Calculated properties

orthorhombic TiW$_{2}$Co (Imm2, no. 44); r2SCAN meta-GGA; density 13.39 g/cm³; mean NN distance 2.626 Å; unit cell dimension a 3.163 Å; unit-cell parameter b 4.374 Å; cell parameter along the c axis 8.508 Å; mean radius of the first coordination shell around the tungsten site 2.784 Å
KAg2PTe4 (I-42m); r2SCAN meta-GGA; softest optical mode frequency at q = 0 (negative if unstable) -27.96 cm-1
orthorhombic AlAsO$_{4}$ (Cmmm, no. 65); TASK; CBM effective mass 0.36 m₀
tetragonal TaGeP (P4/nmm, no. 129); HSE06 hybrid DFT; softest optical mode frequency at q = 0 (negative if unstable) 84.67 cm-1
delta-WN (P-6m2), +2.25% shear strain between [0001] and [1-100]; PET-OMat-S (machine-learned potential); softest optical mode frequency at q = 0 (negative if unstable) 304.8 cm-1
orthorhombic SrAgIn (Imm2, no. 44); r2SCAN meta-GGA; cell volume per atom 27.6 Å^3/atom
hexagonal CrCo$_{2}$ (P6$_{3}$/mmc, no. 194); SG4; electronic DOS in a window of about ±0.2 eV centered on the Fermi energy 1.106 states/eV per atom; Voigt–Reuss–Hill shear modulus 140.9 GPa; modulus of elasticity (Hill average) 361.1 GPa; stiffness matrix element C11 480.7 GPa; stiffness matrix element C12 206.3 GPa; stiffness matrix element C13 136.7 GPa
cubic WMnRuAl (F$\bar{4}$3m, no. 216); HSE06 hybrid DFT; calculated band gap E$_{g}$ 0.00 eV
CsCl-type CsI (Pm-3m), at 2 GPa; r2SCAN meta-GGA (remark: without LO-TO splitting); top zone-centre optical mode 78 cm-1; vs lab value: CsI (Pm-3m) at ambient pressure: highest zone-centre phonon 63.7 cm⁻¹ (give or take 1.7)
hexagonal CaLu$_{3}$ (P$\bar{6}$m2, no. 187); r2SCAN meta-GGA; ρ$_{0λ}$ along c 47.80 10⁻¹⁶ Ω m²
tetragonal MgBeGe$_{2}$Sb$_{4}$ (I$\bar{4}$, no. 82); HSE06 hybrid DFT (remark: doubtful: it includes the strain energy of another functional's geometry); ΔH$_{f}$ -0.04 eV atom⁻¹
YGe3 (Cmcm), +1% uniaxial strain along [010]; CHGNet 0.3.0 (machine-learned potential); cell volume per atom 21.2 Å^3/atom
Cd2SO (Cm); DFT (PBEsol); ΔH$_{f}$ -0.77 eV atom⁻¹
tetragonal Mg$_{2}$AgAlSe$_{4}$ (I$\bar{4}$2m, no. 121), +1.6% equibiaxial strain in (001); DFT (PBEsol); E$_{strained}$ − E$_{unstrained}$ 1.803 meV per atom; mean in-plane normal stress in the tension-positive convention 0.710 GPa
D03 Fe$_{3}$Ge, uniaxial strain ε = +1.2% along [111]; DFT (PBEsol); cell volume per atom 11.2 Å^3/atom; vs lab value: unstrained Fe3Ge (P63/mmc): volume 12.21 Å³/atom (diffraction)
trigonal Mg$_{4}$HgZnO$_{6}$ (P$\bar{3}$m1, no. 164); DFT-LDA; CBM effective mass 0.45 m₀